Mo2W2ReS9Te in No. 8 | HSEsol (remark: doubtful) | computed VBM–CBM gap 0.21 eV
(10-11) Au$_4$In$_2$Sb surface in R-3m, rhombohedral, 15.6-Å-thick slab | N12 | DOS within ~0.2 eV of E$_F$ 0.400 states/eV per atom
mercury chromium selenide in I4$_1$/amd, tetragonal | r2SCAN-L | DOS within ~0.4 eV of E$_F$ 0.133 states/eV per atom | spin polarisation of the electronic states near the Fermi level 65.21 % | largest atomic spin magnetic moment 3.023 μB; vs experimental value: HgCr2Se4 (Fd-3m): ordered moment = 3 μB (for Cr, 2 K, saturation magnetization per Cr ion)
triclinic bismuth niobate, point defect Gd$_{Bi}$ (6-fold site), substitution level 1/4 | GGA-PBEsol | length of lattice vector a 5.455 Å | cell length b 7.620 Å | lattice constant c 7.767 Å | average distance from the dopant site to its 6 nearest neighbors 2.349 Å | atomic volume change ΔΩ/Ω$_0$ -1.968 %